formula; symmetry; system; theory; remark; result; experiment
Co6SiP2; I4/mmm, No. 139; -; r²SCAN+rVV10; -; "density 7.27 g/cm³; cohesive energy 4.97 eV/atom; states at Fermi level 0.608 per eV per atom"; -
strontium scandium oxide (Sr3Sc2O6); Cmce, No. 64; -; HSE06; -; calculated band gap 4.09 eV; -
magnesium manganese carbide (Mg2Mn2C3); C2/m, No. 12; -; r²SCAN; -; "shear modulus 68 GPa; Young's modulus 173 GPa"; -
zinc molybdenum nitride (Zn3Mo2N4); R3m, No. 160; no spin; r²SCAN; -; "density 7.47 g/cm³; cohesive energy 4.23 eV/atom; states at Fermi level 0.084 per eV per atom"; -
palladium germanide (Pd3Ge2); Cmcm, No. 63; -; r²SCAN; -; volume 15.8 Å³ per atom; -
lead gold indium oxide (PbAuInO5); P3m1, No. 156; -; r²SCAN+rVV10; -; formation energy -0.86 eV per atom; -
Na2CdGeS4; Pc, No. 7; -; r²SCAN+rVV10; -; formation energy -0.93 eV per atom; -
germanium; P21, No. 4; -; r²SCAN; -; "shear modulus 55 GPa; Young's modulus 128 GPa"; Ge (Fd-3m): shear modulus 55.3 GPa, Young's modulus 130 GPa
yttrium titanium nitride (Y2TiN2); P4/nmm, No. 129; -; r²SCAN; -; "largest atomic moment 0.42 μB; magnetisation 0.00 T; size of the spin polarisation at Fermi level 0.00 %; lead of parallel spins over the best other order -28 meV per magnetic atom"; -
Tl4SnS4; P2/m; (10-1) surface; r²SCAN+rVV10; -; surface energy 0.24 J/m²; -
mercury beryllium telluride (HgBeTe2); Pna21, No. 33; (100) facet; r²SCAN+rVV10; -; surface energy 0.35 J/m²; -
AuSb4P5; P-1, No. 2; -; r²SCAN+rVV10; -; formation energy 0.04 eV per atom; -
CrRuSbO7; P21, No. 4; -; r²SCAN+U+rVV10; -; "largest atomic moment 2.41 μB; magnetisation 0.00 T; size of the spin polarisation at Fermi level 0.00 %; lead of parallel spins over the best other order -15 meV per magnetic atom"; -
chromium titanium nitride (CrTi2N4); Fd-3m, No. 227; (111) facet; r²SCAN; -; work function 3.66 eV; -
strontium calcium sulfide (SrCaS2); Fd-3m, No. 227; -; HSE06; -; calculated band gap 3.39 eV; -
CeThO4; I41/amd; -; r²SCAN; -; bulk modulus 194 GPa; -
lithium beryllium oxide (Li4Be3O5); C2, No. 5; -; r²SCAN; -; "density 2.50 g/cm³; energy above competing phases 99 meV/atom; cohesive energy 5.05 eV/atom"; -
titanium vanadium manganese carbide (Ti3VMn2C); F-43m, No. 216; -; r²SCAN; -; "shear modulus 71 GPa; Young's modulus 178 GPa"; -
clinopyroxene magnesium metagermanate; C2/c, No. 15; -; r²SCAN; -; volume 10.9 Å³ per atom; volume 10.88 Å³/atom (293 K, diffraction)
zinc manganese tin oxide (Zn2MnSnO6); C2, No. 5; -; r²SCAN+U+rVV10; -; volume 11.2 Å³ per atom; -
Ag4TeO5; P-1, No. 2; -; r²SCAN; -; volume 13.9 Å³ per atom; -
Ti2Ni4P3; P-3m1; -; r²SCAN+rVV10; the magnetic order is undecided; net magnetic moment 0.17 μB per atom; -
PbAlF7; P2/c; -; r²SCAN; -; formation energy -2.81 eV per atom; -
tetragonal copper(II) ferrite; I41/amd, No. 141; transition: Curie; HSE06 fit to orders; -; "mean-field Curie temperature by the fit to orders in HSE06 195 K; Curie-Weiss temperature by the fit to orders in HSE06 -19 K; magnon bandwidth by the fit to orders in HSE06 133 meV; spin-wave stiffness by the fit to orders in HSE06 21 meV Å²"; -